Simulation summary

Formula, Symmetry, Case, Theory, Remark, Result, measured
CuPt-ordered Ga0.5Al0.5As, -, -, PBEsol, -, density 4.497 g/cc; average nearest-neighbor distance ⟨dNN⟩ 2.453 Å; a 4.008 Å; unit-cell parameter c 19.63 Å; average distance from the As site to its 4 nearest neighbors 2.454 Å, -
tetragonal FeLiP, P4/nmm, -1.5% uniaxial strain along [001], LDA, -, density of states within about 0.2 eV of the Fermi energy 0.506 states/eV per atom; total energy per atom referenced to zero strain 1.195 meV atom⁻¹; stress along the uniaxial loading direction (positive for tension) -1.785 GPa, -
SnSi7, Cm, -, HSE06@PBE, -, calculated lowest direct bandgap 0.889 eV, -
cubic HfPbSr2O6, Fm-3m, -, MACE-MPA-0 (machine-learned potential), -, lowest zone-center optical phonon frequency (negative if imaginary) -185.6 cm⁻¹, -
tetragonal Al4NiPt, I422, -, PBE, -, E_form -0.57 eV/atom, -
orthorhombic GeSi2, Imm2, +0.8% biaxial strain in the (001) plane, r2SCAN, -, lowest zone-center optical phonon frequency (negative if imaginary) 109.9 cm⁻¹, -
rhombohedral Nb2LiKO6, R3m, -, LDA, doubtful: it includes the strain energy of another functional's geometry, E_form -2.50 eV/atom, -
monoclinic Sn11Ga, Cm, -, PET-MAD-S 1.6 (machine-learned potential), -, volume 26.7 Å³/atom, -
orthorhombic SbBN2, Pmmn, on the lattice of AlBN2, rev-vdW-DF2, -, average nearest-neighbor distance ⟨dNN⟩ 1.508 Å; average distance from the Sb site to its 3 nearest neighbors 1.917 Å, -
ordered GaTe0.5Se0.5, -, sheet, PBE, -, a 3.980 Å; average nearest-neighbor distance ⟨dNN⟩ 2.540 Å; vertical distance between the top and bottom atoms 4.922 Å; min. Te–1NN distance 2.660 Å; longest Te bond length in the first coordination shell 2.660 Å, -
trigonal ordered Cd0.25Zn0.75S, P3m1, -, GW (G0W0@PBE), -, calculated E_gap 2.70 eV, "Cd0.25Zn0.75S (alloy, P63mc): band gap = 3.2 eV (film, optical absorption)"
tetragonal Ti2SrPbO6, P4mm, +1.5% uniaxial strain along [110], rVV10, -, volume 12.6 Å³/atom, -
antifluorite lithium sulfide, Fm-3m, -, PET-MAD-S 1.6 (machine-learned potential), -, volume 15.3 Å³/atom, volume = 15.62 Å³/atom (diffraction)
tetragonal ordered Cd0.5Zn0.5O, P-4m2, -0.5% biaxial strain in the (100) plane, PBEsol+SOC, -, volume 13.7 Å³/atom, -
monoclinic MnPd2Co, Cm, -, revPBE, -, density of states within about 0.2 eV of the Fermi energy 0.744 states/eV per atom; mean magnitude of the group velocity on the Fermi surface 3.274 10⁵ m/s; electron spin polarization in an energy window around EF -62.30 %; maximum site-projected spin moment 3.872 μB, -
tetragonal CuBa2Cl4I2, I4/mmm, -, PBE, -, density of states within about 0.2 eV of the Fermi energy 0.237 states/eV per atom; electron spin polarization in an energy window around EF -3.55 %; maximum site-projected spin moment 0.136 μB, -
spinel cadmium indium selenide, -, +1.6% uniaxial strain along [111], PET-OMat-S (machine-learned potential), -, total energy per atom referenced to zero strain 1.477 meV atom⁻¹; stress along the uniaxial loading direction (positive for tension) 1.090 GPa, -
rhombohedral ordered AlAs0.5Sb0.5, R3m, -, PET-OMat-S (machine-learned potential), -, volume 26.8 Å³/atom, -
δ1-molybdenum mononitride, -, -1% uniaxial strain along [1-100], PBEsol, without LO-TO splitting, highest-frequency Γ mode without LO–TO splitting 515 cm⁻¹, -
tetragonal CrO (chromium(II) oxide), P42/mmc, -0.8% biaxial strain in the (001) plane, CHGNet 0.3.0 (machine-learned potential), -, "total energy per atom referenced to zero strain 0.710 meV atom⁻¹; average in-plane normal stress (+ tensile, − compressive) -1.116 GPa", -
calcite-type manganese carbonate, -, -, PBE, -, maximum site-projected spin moment 4.495 μB, "ordered moment = 5 μB (calcite, for Mn)"
rhombohedral FeBi2ScO6, R3, -, PBE, doubtful: it includes the strain energy of another functional's geometry, E_form -1.76 eV/atom, -
monoclinic ordered Mg0.75Hg0.25O, P2/m, -, LDA, doubtful: it includes the strain energy of another functional's geometry, E_form -2.11 eV/atom, -
Pr2CuO4, I4/mmm, -, LDA, -, density 7.827 g/cc; average nearest-neighbor distance ⟨dNN⟩ 2.138 Å; a 3.870 Å; unit-cell parameter c 11.60 Å; average distance from the Pr site to its 4 nearest neighbors 2.291 Å, "a = 3.95, c = 12.17 Å (tetragonal)"